Calculated properties

crystal  space group  case  method  remark  result  experiment
α-trisilicon tetranitride  -  under biaxial strain of +2% in the (0001) plane  GFN1-xTB (tight binding)  -  strain-induced change in total energy 9.725 meV/atom; average in-plane stress (σ_xx + σ_yy)/2 (tensile > 0) 6.825 GPa  -
In2STe2  -  2D form  HSE03  -  computed band gap 0.0 eV  -
TiNiSi2  P4/mmm  -  PET-OMat-S (machine-learned potential)  without LO-TO splitting  maximum zone-center phonon frequency (no LO-TO splitting) 392 cm-1  -
ordered Cd0.5Zn0.5Se0.5Te0.5  R3m, No. 160  under biaxial strain of +2.4% in the (10-10) plane  DFT (LDA)  -  lowest ω_opt(Γ) (< 0 if imaginary) 37.75 cm-1  -
Mg3FeF8  Cmmm, No. 65  +1.8% shear, axes [010] and [100]  DFT-PBEsol  -  magnetic moment per atom 0.3 μB per atom  -
ordered AlP0.5As0.25Sb0.25  Pmm2, No. 25  -  PBE0@PBE  -  computed band gap 1.8 eV  -
rock-salt AgBr  Fm-3m  -1% biaxial strain in the (111) plane  DFT-PBEsol  -  electron effective mass 0.18 mₑ  unstrained AgBr (Fm-3m): electron mass 0.29 m_e (weighted average over directions)
Zn2PCl  P3m1  -  MACE-MPA-0+D3(BJ) (machine-learned potential)  -  lowest ω_opt(Γ) (< 0 if imaginary) -55.65 cm-1  -
strontium magnesium tetrafluoride  Cmc21, No. 36  -  CHGNet 0.3.0 (machine-learned potential)  -  V/N 14 Å3/atom  SrMgF4 (P21): volume 13.31 Å³/atom (298 K, diffraction)
Cd3Mg3SSe5  P3m1, No. 156  -  SevenNet-l3i5+D3(BJ) (machine-learned potential)  -  elastic constant C44 12.62 GPa; Poisson's ratio (Voigt–Reuss–Hill average) 0.370; v_L (polycrystal) 4.005 km/s; polycrystalline transverse sound velocity 1.820 km/s; Debye temperature (elastic) 204.1 K  -
ordered Si0.5Sn0.5  F-43m, No. 216  -  optB88-vdW  -  B_0 52 GPa  -
Ga3AsSb2  Imm2  -  DFT-PBE  -  lowest ω_opt(Γ) (< 0 if imaginary) 55.50 cm-1  -